formula; space group; case; theory; remark; result; experiment
Ti3PbO7; P21/m, no. 11; Ge(Pb), 1 out of 4; DFT (PBEsol); -; substitution energy 0.4 eV; -
LiPF6; Fm-3m, no. 225; -; DFT (r2SCAN); -; volume 12 Å³ per atom; -
Hf2ZrTiSe8; P1; neutral Se vacancy (site 6 of 8), 24-atom cell; HSE06+D3(BJ); -; "calculated widest gap near the Fermi level 0.463 eV; calculated gap between filled and empty levels 0.250 eV"; -
Y8C4Bi; C2/m, no. 12; -; DFT (r2SCAN); -; "lattice constant a 17.55 Å; lattice constant b 3.647 Å; lattice constant c 11.97 Å; density 5.563 g/cm³; mean distance to the nearest neighbour 2.553 Å; β of the conventional cell 131.0 °"; -
Zn3Zr2Sc; P4/mmm, no. 123; (101) slab, slab thickness = 12.4 Å; DFT (r2SCAN); -; surface energy 1.9 J/m²; -
WSi5C6; Pmm2, no. 25; -; DFT (r2SCAN); -; density of states within about 0.4 eV of the Fermi level 0.184 states/eV per atom; -
InAgAu; P3m1, no. 156; -; DFT-LDA; doubtful; density of states within about 0.4 eV of the Fermi level 0.286 states/eV per atom; -
ZrBaN2; P4/nmm, no. 129; -; GW (G₀W₀@r²SCAN); -; calculated band gap 2.0 eV; band gap = 1.97 eV (polycrystal, optical absorption edge)